compound, method, result, measured
hP12-tungsten diboride, rVV10, lattice parameter a 3.025 Å; unit cell dimension c 14.160 Å, "a = 2.984, c = 13.886 Å (polycrystal, powder XRD)"
half-Heusler HfPtSn, DFT-r2SCAN, lattice parameter a 6.341 Å, a = 6.31 Å (diffraction)